{"formula": "trigonal Cd2MgS3", "sg": "P-3m1", "xc": "r²SCAN+D3(BJ)", "static dielectric constant": 21.2}
{"formula": "HfO2", "sg": "Pmn21", "case": "+3.38% shear strain between [100] and [010]", "observed": "unstrained HfO2 (phase not stated): static permittivity = 25 (298 K)", "xc": "r²SCAN+D3(BJ)-ATM", "static dielectric constant": 20.3}
{"formula": "CaAl4O7", "sg": "C2/c", "observed": "static permittivity = 8.45 (powder, microwave dielectric measurement)", "xc": "r²SCAN+D4", "static dielectric constant": 8.7}
{"formula": "Na2Ga2OSe3", "sg": "C2", "case": "-0.5% uniaxial strain along [010]", "xc": "PBEsol", "static dielectric constant": 10.8}
{"formula": "Lu2VAsO8", "sg": "I-4m2", "xc": "r2SCAN", "static dielectric constant": 10.5}
{"formula": "tetragonal Ca4AsSeSCl", "sg": "I-4m2", "case": "-1% uniaxial strain along [100]", "xc": "PBEsol", "remark": "doubtful", "static dielectric constant": 13.1}
{"formula": "monoclinic Na2KPOS3", "sg": "Cm", "case": "+4.5% biaxial strain in the (001) plane, other dimensions held", "xc": "PBEsol", "static dielectric constant": 9.9}
{"formula": "cubic Ra2NaO6I", "sg": "Fm-3m", "xc": "r²SCAN+D3(BJ)", "static dielectric constant": 11.2}
{"formula": "rhombohedral Zn2RbBO3Br2", "sg": "R32", "xc": "r2SCAN", "static dielectric constant": 4.7}
{"formula": "monoclinic K2TeSe3", "sg": "Cc", "xc": "PBEsol", "static dielectric constant": 10.2}
{"formula": "rock salt strontium oxide", "sg": "Fm-3m", "case": "+1.6% biaxial strain in the (001) plane, other dimensions held", "observed": "unstrained SrO (Fm-3m): static permittivity = 13.3 (273 K, dielectric measurement at 2 MHz)", "xc": "r²SCAN+D3(BJ)-ATM", "static dielectric constant": 18.8}
{"formula": "triclinic GaAl3O4", "sg": "P1", "case": "+2.4% uniaxial strain along [001]", "xc": "PBEsol", "static dielectric constant": 7.4}